Computed values

Compound  Symmetry  Case  experiment  Method  Remark  Result
Zn₇Se₂S₄Te  Cm  -  -  hybrid DFT (HSE06)  -  energy of formation -0.87 eV per atom
Ag₂HgGeS₃Te  Cm  +3% biaxial strain in (001), no Poisson relaxation  -  DFT-PBEsol  without LO-TO splitting  top optical phonon 326 cm⁻¹
CO2  C2221  -  CO2 (cubic): refractive index = 1.4 (at 589 nm, solid CO2)  HSE06+BSE  -  binding energy of the lowest direct exciton 1.652 eV; energy of the lowest bright exciton 7.625 eV; refractive index at 589 nm with excitons 1.800
Sn₂CGe  P4̄m2  -  -  r2SCAN+SOC  doubtful: it includes the strain energy of another functional's geometry  energy of formation 0.58 eV per atom
V₃W₅  Im3̄m  -  -  DFT (r2SCAN)  -  density of states within about 0.2 eV of the Fermi level 0.554 states/eV per atom
PdSb2  Pnnm  -1.2% uniaxial strain along [010]  -  WC  -  density of states within about 0.2 eV of the Fermi level 0.383 states/eV per atom; energy relative to the unstrained cell 1.245 meV/atom; uniaxial stress, positive in tension -1.572 GPa
wurtzite cadmium telluride  P6₃mc  -0.75% isotropic strain within the (112̄0) plane  CdTe (wurtzite, P63mc): band gap = 1.53 eV (nanostructure, micro-photoluminescence)  PBEsol0  -  calculated band gap 1.91 eV
ZrFeRhGa  F4̄3m  -  -  HSEsol  without LO-TO splitting  top optical phonon 257 cm⁻¹